Experimentally, unstrained Te (P3121) has a band gap of 0.33 eV (0 K). trigonal Te (P3121) (+2.4% biaxial strain in the (0001) plane) was studied in HSE06+SOC (remark: doubtful: the step to a band edge, which was taken from another method's bands, may not hold here), where its calculated band gap equals 0.23 eV.
PbRe₂O₆ (R-3m, No. 166) (+2.4% uniaxial strain along [0001], other dimensions held) was studied in PET-MAD-S 1.6 (machine-learned potential), where its energy relative to the unstrained cell equals 8.533 meV/atom and its uniaxial stress, positive in tension equals 8.878 GPa.
HfSnS₄ (P-3m1, No. 164) (+1.6% biaxial strain in the (0001) plane) was studied in DFT (r2SCAN), where its calculated smallest direct gap equals 2.035 eV.
BiAs (bismuth arsenide) (R3m, No. 160) was studied in DFT (PBEsol), where its shear modulus (Hill average) equals 26.99 GPa, its Young's modulus (Hill average) equals 68.56 GPa, its elastic constant C11 equals 114.5 GPa, its elastic constant C12 equals 32.09 GPa, its elastic constant C13 equals 30.63 GPa and its elastic constant C33 equals 56.99 GPa.
Within GW (G0W0 from PBE), CuAu-ordered GaAlN₂ (P-4m2, No. 115) (+2% biaxial strain in the (001) plane, other dimensions held) is found to have a calculated smallest direct gap of 3.668 eV.
Within DFT (PBE), SiGe (Pmm2, No. 25) (+3% biaxial strain in the (001) plane) (remark: doubtful) is found to have an energy relative to the unstrained cell of 16.83 meV/atom.
Within HSE06@PBE, Cd₂ZnTe₃ (I-4m2, No. 119) (at 3 GPa) is found to have a calculated band gap of 1.85 eV.
Within r2SCAN+rVV10, GaNbC₂ (P6₃mc, No. 186) (on the lattice of GaVC2) is found to have a calculated band gap of 0.18 eV.
Ti6CN5 (C2/m) (+2% biaxial strain in the (100) plane, other dimensions held) was studied in DFT (r2SCAN), where its density of states within about 0.4 eV of the Fermi level equals 0.366 states/eV per atom, its energy relative to the unstrained cell equals 15.45 meV/atom and its mean in-plane stress, positive in tension equals 12.74 GPa.
Experiment gives InS (orthorhombic, Pnnm) a density of 5.2 g/cm³ (298 K). InS (indium monosulfide) (P6₃/mmc, No. 194) was studied in r2SCAN+D3(BJ), where its density equals 4.604 g/cm³, its mean distance to the nearest neighbour equals 2.520 Å, its lattice constant a equals 3.872 Å, its lattice constant c equals 16.32 Å and its shortest distance from In to another atom equals 2.520 Å.
Within DFT (r2SCAN), CoNiPAs (Pmm2) (at 16 GPa) is found to have a lattice constant a of 3.394 Å, a lattice constant b of 4.822 Å, a lattice constant c of 5.838 Å, a density of 7.770 g/cm³, a mean distance to the nearest neighbour of 2.269 Å and a shortest distance from Co to its first shell of neighbours of 2.239 Å.
In experiments on NiS (P63/mmc), the formation enthalpy is -92.8 kJ/mol (NiAs type, 298 K). NiAs-type nickel(II) sulfide (started as P63/mmc) was studied in DFT (PBE), where its formation energy equals -0.28 eV/atom.
Experiment gives ZrAg (P4/nmm) a volume of 19.85 Å³/atom (diffraction). ZrAg (R-3m) was studied in DFT (PBEsol), where its volume equals 19.2 Å³/atom.
orthorhombic barium iodide (Pnma, No. 62) (+2.25% uniaxial strain along [100]) was studied in DFT (PBE), where its lowest optical phonon at the zone centre (negative if imaginary) equals 15.43 cm⁻¹ and its mean electronic relative permittivity equals 4.199.
trigonal lithium niobate (+2% uniaxial strain along [11-20]) was studied in DFT (PBEsol), where its mean electron effective mass equals 1.14 m_e.
Within SevenNet-0 (machine-learned potential), YScCoNi (Pmc21) (remark: doubtful: it relaxed to a cell whose proportions differ from the given one's by over 8%) is found to have a lowest optical phonon at the zone centre (negative if imaginary) of 67.01 cm⁻¹.
ZrSi₄C₃Ge₂ (P3m1, No. 156) was studied in MACE-MPA-0 (machine-learned potential), where its formation energy equals -0.06 eV/atom.
In experiments on Tl (P63/mmc), the C13 is 29 GPa (hexagonal, single crystal, 298 K, adiabatic), the C33 is 54.9 GPa (hexagonal, single crystal, 298 K), the C44 is 7.3 GPa (hexagonal, single crystal, 298 K), the Poisson's ratio is 0.45 (polycrystal, 295 K), the longitudinal speed of sound is 1630 m/s (293 K) and the transverse speed of sound is 480 m/s. Within DFT (r2SCAN), Tl (P63/mmc) is found to have an elastic constant C13 of 26.60 GPa, an elastic constant C33 of 57.90 GPa, an elastic constant C44 of 7.86 GPa, a Poisson's ratio (Hill average) of 0.428, a longitudinal speed of sound in a polycrystal of 1.839 km/s and a transverse speed of sound in a polycrystal of 0.651 km/s.
NiAgCu₂In₂ (P-6m2, No. 187) was studied in MS2, where its calculated band gap equals 0.00 eV.
Within DFT (PBE), Hf₃Ti₅N₈ (Pmmm, No. 47) is found to have a formation energy of -1.72 eV/atom.
Within PET-OMat-S (machine-learned potential), InGa₂PBi₂ (P3m1, No. 156) is found to have a formation energy of 0.03 eV/atom.
InB₂AlP₄ (Amm2, No. 38) was studied in DFT (r2SCAN), where its volume equals 16.9 Å³/atom.
Na₃AgS₂ (Ibam, No. 72) (+1% biaxial strain in the (001) plane) was studied in RPBE, where its mean electron effective mass equals 0.37 m_e.
As measured, CoPt (CuAuI type, P4/mmm) has an ordered moment of 1.6 μB (for Co, atomically ordered). L11 CoPt (spins alternating (0001) planes) was studied in DFT (PBE), where its density of states within about 0.4 eV of the Fermi level equals 1.435 states/eV per atom and its largest spin moment on one atom equals 1.787 μB.